Q: What does r2SCAN give for VTaO<sub>5</sub> in P2<sub>1</sub>2<sub>1</sub>2<sub>1</sub>, No. 19?
A: The high-frequency dielectric constant ε<sub>∞</sub> (r2SCAN) is 4.44.

Q: What does r2SCAN, with HSE06's ε∞ give for W<sub>2</sub>ZnCuO<sub>8</sub> in P-1, No. 2?
A: The highest Γ-point phonon frequency including LO–TO splitting is 934 cm^-1 and the Δn(0) is 0.92.

Task: estimate the r2SCAN result for Zn<sub>2</sub>GeS<sub>4</sub> in I-4, No. 82.
Answer: crystallographic density D<sub>x</sub> 3.80 g/cm^3, energy above the convex hull of competing phases 19 meV per atom and energy of cohesion 3.36 eV atom⁻¹

Task: estimate the r2SCAN result for Pt<sub>4</sub>ZrMg in F-43m, No. 216.
Answer: mean atomic volume 17 Å³ per atom

Task: estimate the r2SCAN result for Cd<sub>3</sub>Ni<sub>2</sub>Ho<sub>2</sub> in Cmmm, No. 65 (remark: 4f moments left out).
Answer: net spin moment 0.0 μB per atom

Q: What does r2SCAN give for zinc blende Ge<sub>0.5</sub>Si<sub>0.5</sub> in F-43m, No. 216?
A: The max. k_t² is 0.0 %, the maximum longitudinal piezoelectric strain coefficient is 0.3 pC/N, the maximum longitudinal piezoelectric constant e<sub>33</sub> is 0.04 C m⁻², the largest transverse piezoelectric stress coefficient e<sub>31</sub>,f of a film clamped in plane is 0.04 C m⁻², the largest g<sub>33</sub> over all crystal orientations is 2.4 mV m/N and the maximum piezoelectric energy-harvesting FOM (e<sub>31</sub>,f)²/(ε_0ε_r) is 0.0 GPa.

Task: estimate the r2SCAN+rVV10 result for GaMgAgSe<sub>3</sub> in Cm, No. 8.
Answer: modulus of elasticity in shear 15 GPa and Young's modulus of elasticity 42 GPa

Q: What does r2SCAN+rVV10 give for SnTi<sub>2</sub>O<sub>6</sub> in P4<sub>2</sub>/mnm, No. 136?
A: The mean atomic volume is 11 Å³ per atom.

Task: estimate the HSE06 result for BaCa2(CO3)2F2 in Cmcm.
Answer: theoretical E<sub>g</sub>^dir 6.91 eV, crystallographic density D<sub>x</sub> 3.57 g/cm^3 and energy above the convex hull of competing phases 6 meV per atom
As measured, it has a density of 3.62 g/cm³ (podlesnoite).

Task: estimate the r2SCAN result for Mo<sub>4</sub>Ti<sub>2</sub>Si<sub>5</sub> in Ibam, No. 72.
Answer: ΔE<sub>f</sub> -0.6 eV atom⁻¹

Q: What does r2SCAN+rVV10 give for GaCdSbS in Pmn2<sub>1</sub>, No. 31?
A: The crystallographic density D<sub>x</sub> is 5.24 g/cm^3, the energy above the convex hull of competing phases is 17 meV per atom and the energy of cohesion is 3.04 eV atom⁻¹.

Task: estimate the r2SCAN+rVV10 result for beta-trizinc bis(orthophosphate).
Answer: modulus of elasticity in shear 38 GPa and Young's modulus of elasticity 102 GPa

Q: What does phonons at Γ and the response to a field (r2SCAN) give for MgTl<sub>2</sub>SiTe<sub>4</sub> in I-42m, No. 121?
A: The ε<sub>static</sub> as supplied to AMSET is 26.9 and the effective polar-mode energy E<sub>po</sub> is 8 meV.

Task: estimate the r2SCAN+rVV10 result for the (010) surface of Y3HgTe2 in Immm.
Answer: surface energy σ 0.8 J/m²

Q: What does r2SCAN give for the (102) surface of defect chalcopyrite HgGa2Se4 in I-4?
A: The surface energy σ is 0.4 J/m².

Q: What does r2SCAN give for Ga<sub>4</sub>Sc<sub>4</sub>O<sub>11</sub> in P1, No. 1?
A: The r2SCAN-BTE phonon thermal conductivity at 300 K, maximised over all directions is 3.11 W/(m K).

Task: estimate the phonons alone in r2SCAN, at 300 K result for Ga<sub>2</sub>Ni<sub>6</sub>Ho<sub>3</sub> in Im-3m, No. 229.
Answer: r2SCAN electron mean free path at 300 K 3.2 nm

Task: estimate the r2SCAN+U result for CoZnTe<sub>3</sub>O<sub>8</sub> in C2, No. 5.
Answer: net spin moment 0.0 μB per atom

Task: estimate the r2SCAN+rVV10, from the optical spectrum result for Y<sub>5</sub>Se<sub>7</sub> in C2/m, No. 12.
Answer: ħω_p (Drude) 2.04 eV

Task: estimate the r2SCAN+rVV10 result for ordered Mg<sub>0.2</sub>Hg<sub>0.8</sub>Se in I-4, No. 82.
Answer: ΔE<sub>f</sub> -0.5 eV atom⁻¹

Task: estimate the r2SCAN result for ordered Sc<sub>0.25</sub>Al<sub>0.75</sub>N in Cm, No. 8.
Answer: static relative permittivity 10
Experimentally, Sc0.25Al0.75N (alloy, wurtzite, P63mc) has a static permittivity of 22 (film, along c, 300 K, capacitance-voltage).

Task: estimate the r2SCAN+DMFT at 600 K with no U on the anions result for Ti<sub>6</sub>ON in P-31c, No. 163.
Answer: DMFT optical spectral weight below 0.5 eV relative to band theory 102 %, daylight transmittance of a 10 nm film of the metal from dynamical mean-field theory 23 %, solar absorptance α<sub>s</sub> of a planar surface (DMFT) 44.9 %, DMFT absorption coefficient at 5000 nm 14.0 per μm, 5000 nm optical reflectivity within DMFT 68 % and E<sub>g</sub> from paramagnetic DMFT optics 0.0 eV

Q: What does PBEsol with the coupling to phonons give for In<sub>4</sub>SbS<sub>3</sub> in I4/mmm, No. 139?
A: The linear specific heat coefficient is 13.69 mJ/(mol K²).

Task: estimate the r2SCAN result for Ga<sub>2</sub>Mg<sub>4</sub>N in I4<sub>1</sub>/amd, No. 141.
Answer: modulus of elasticity in shear 62 GPa and Young's modulus of elasticity 146 GPa

Task: estimate the PBEsol result for Nb2BN in Cmcm.
Answer: net spin moment 0.0 μB per atom

Task: estimate the HSE06 result for rutile germanium oxide (temperature: 300).
Answer: lattice contribution to the thermal conductivity at 300 K, maximum over all directions (Boltzmann transport, HSE06) 62.84 W/(m K), isotropic average of κ<sub>l</sub> at 300 K in the absence of isotopic disorder (HSE06 Boltzmann transport calculation) 48.95 W/(m K), fraction of the scattering of heat-carrying phonons arising from four-phonon (4ph) processes in an HSE06 Boltzmann transport calculation at 300 K 2.0 %, Λ at κ<sub>cum</sub>/κ<sub>L</sub> = 0.5 (HSE06 phonon BTE, 300 K) 64.1 nm, lattice thermal conductivity along the a axis at 300 K from the Boltzmann transport equation with HSE06 38.30 W/(m K) and b-axis lattice thermal conductivity at 300 K (HSE06, phonon BTE) 38.30 W/(m K)
As measured, GeO2 (P42/mnm) has a thermal conductivity of 52.9 W/(m K) (film, 1100 nm, along c, 300 K, time-domain thermoreflectance).

Task: estimate the r2SCAN result for AlZn<sub>3</sub>Ti<sub>4</sub> in Pmmm, No. 47.
Answer: modulus of elasticity in shear 68 GPa and Young's modulus of elasticity 170 GPa

Q: What does r2SCAN give for a Bi<sub>2</sub>RuZr<sub>6</sub>(10-10) slab in P-62m, No. 189?
A: The workfunction is 3.7 eV.

Q: What does r2SCAN give for tetragonal zircon BiVO4 in I41/amd?
A: The κ<sub>ph</sub>,a (300 K, r2SCAN BTE) is 1.60 W/(m K), the component of the lattice thermal conductivity tensor along b at 300 K (DFT-r2SCAN, BTE) is 1.60 W/(m K), the c-axis lattice thermal conductivity at 300 K from the Boltzmann transport equation with r2SCAN is 2.50 W/(m K), the mean free path above which phonons carry half of the heat at 300 K (Boltzmann transport, r²SCAN) is 3.9 nm, the isotopically pure average lattice thermal conductivity at 300 K (r2SCAN, BTE) is 1.90 W/(m K) and the 4ph scattering rate Γ<sub>4ph</sub> normalised by the total rate for heat-carrying modes at 300 K (BTE with r2SCAN force constants) is 17.8 %.
Experimentally, BiVO4 (C2/c) has a thermal conductivity of 1.74 W/(m K) (polycrystal, 96% dense, 295 K, laser flash diffusivity with DSC heat capacity).

Q: What does Boltzmann equation in r2SCAN+U give for MnNi<sub>18</sub>O<sub>20</sub> in I4/mmm, No. 139?
A: The average frequency-normalised phonon broadening at 300 K at the r2SCAN+U level is 1.4 %.

Task: estimate the r2SCAN+D4 result for As<sub>8</sub>Se<sub>3</sub> in R-3m, No. 166.
Answer: net spin moment 0.0 μB per atom

Q: What does r2SCAN give for Fe3C-type Pd<sub>3</sub>Si?
A: The net spin moment is 0.0 μB per atom.